B2 LuIr was studied in rVV10, where its average volume per atom equals 19.4 Å3/atom. Experimentally, it has a volume of 18.46 Å³/atom (diffraction).
Na3WO4Cl (space group #129) was studied in HSEsol, where its formation energy per atom equals -2.13 eV/atom.
MnSiO3 (manganese(II) metasilicate) (space group #14) was studied in r²SCAN, where its formation energy per atom equals -2.60 eV/atom. In experiments on MnSiO3 (P-1), the formation enthalpy is -302.5 kcal/mol (298 K).
fluorite-type terbium(IV) oxide was studied in rVV10 (remark: for a trivalent lanthanide; 4f moments left out), where its total magnetic moment per atom equals 0.33 μB per atom.